First-principles data

VTi3Si4 (Pm, monoclinic) was studied in r2SCAN+rVV10 (remark: doubtful: it includes the strain energy of another functional's geometry), where its heat of formation equals -0.7 eV per atom.
Within GGA-PBEsol, Ru3Rh (R-3m) is found to have a volume per atom of 13 Å³/atom.
Within rev-vdW-DF2, CaScNH2 (P-6m2) is found to have a calculated band gap Eg of 0.6 eV.
Within rSCAN, CdGeN2 (P3m1) is found to have a density of states at the Fermi level of 0.084 states/eV per atom.
Within GGA-PBEsol, Mn2MoSi (Fm-3m, cubic) is found to have an incompressibility of 285 GPa.
Within GGA-PBEsol, SnSi3 (Cmcm, orthorhombic) (lattice fixed to that of GeSi3) is found to have a G_VRH of 41.66 GPa, a Hill Young's modulus EH of 112.3 GPa, a νH of 0.348, a longitudinal wave velocity of the polycrystalline aggregate of 6.612 km s⁻¹, an aggregate shear-wave velocity VS of 3.195 km s⁻¹ and an elastic-constant Debye temperature TD of 389.7 K.
Within LAK, AlScO3 (Cm, monoclinic) (remark: doubtful: it includes the strain energy of another functional's geometry) is found to have a heat of formation of -3.5 eV per atom.
Within Stillinger-Weber (force field), HgCdSe2 (P-4m2, tetragonal) (-4.5% (001) biaxial strain, out-of-plane dimension fixed) is found to have an E_strain of 44.83 meV/atom and a mean in-plane normal stress in the tension-positive convention of -6.198 GPa.
4H-SiC (external pressure of 2 GPa) was studied in GGA-PBEsol, where its volume per atom equals 10 Å³/atom. Measurements on SiC (24-layer polytype, R3m) at ambient pressure find a volume of 10.37 Å³/atom (diffraction).
Within HSEsol, AuSbO2 (P4mm, tetragonal) is found to have a calculated direct band gap of 1.587 eV.
Ru2SrBaO6 (Amm2, orthorhombic) was studied in SevenNet-l3i5 (machine-learned potential) (remark: without LO-TO splitting), where its top zone-centre optical mode equals 549 cm-1.
Sn5Ge6Si3 (R3m, rhombohedral) was studied in GFN1-xTB (tight binding), where its volume per atom equals 27 Å³/atom.
AlNbHfC (P-3m1, trigonal) was studied in PET-OMat-S (machine-learned potential), where its lowest zone-center optical phonon frequency (negative if imaginary) equals 64.11 cm-1.
Within GGA-PBE, orthorhombic TaLaO4 (ε_biax = +3% in the (001) plane) is found to have a volume per atom of 15 Å³/atom. When unstrained TaLaO4 (Cmc21) is measured, the volume is 13.61 Å³/atom (diffraction).
Sn2GeSi (P3m1, trigonal) (external pressure of 1.5 GPa) was studied in RPBE, where its calculated band gap Eg equals 0.0 eV.
Within GGA-PBEsol, Al3P2As (C222) is found to have a calculated band gap Eg of 1.2 eV.
MnCrPGe (Cm, monoclinic) was studied in GGA-PBEsol (remark: doubtful), where its shortest Mn nearest-neighbour distance equals 2.256 angstrom and its maximum first-shell bond length around manganese equals 2.489 angstrom.
FeCsSiO4 (Pna2_1, orthorhombic) was studied in PBE+U, where its a-axis lattice constant equals 9.342 angstrom, its unit cell dimension b equals 9.731 angstrom and its cell parameter along the c axis equals 5.595 angstrom.
Within LDA, Cu2CoTi (P4mm, tetragonal) is found to have a density of states at the Fermi level of 0.471 states/eV per atom and an average Fermi velocity of 3.409 10⁵ m/s.
Within LDA, Co2NiCu (Cm) is found to have an a-axis lattice constant of 8.916 angstrom, a unit cell dimension b of 2.433 angstrom, a cell parameter along the c axis of 4.247 angstrom, a mass density of 9.725 g/cm³, an average nearest-neighbour interatomic distance of 2.394 angstrom and a β (conventional cell) of 117.1 degrees.
Within GGA-PBEsol, Ga4NiPdLa2 (Amm2, orthorhombic) (-1% strain applied along the [010] axis) is found to have an a-axis lattice constant of 4.236 angstrom, a unit cell dimension b of 4.190 angstrom, a cell parameter along the c axis of 17.89 angstrom, a mass density of 7.548 g/cm³, an average nearest-neighbour interatomic distance of 2.629 angstrom and a shortest La nearest-neighbour distance of 3.200 angstrom.
Within bond-order (force field), Cd3SeTe2 (I-4m2, tetragonal) (-3.6% strain applied along the [100] axis) is found to have an E_strain of 5.707 meV/atom and a stress along the uniaxial loading direction (positive for tension) of -1.559 GPa.
PbSi5Ge6 (P3m1, trigonal) was studied in MACE-MPA-0 (machine-learned potential), where its heat of formation equals 0.1 eV per atom.
Within GGA-PBE, antifluorite Li2O is found to have a volume per atom of 8 Å³/atom. Experimentally, it has a volume of 8.26 Å³/atom (diffraction).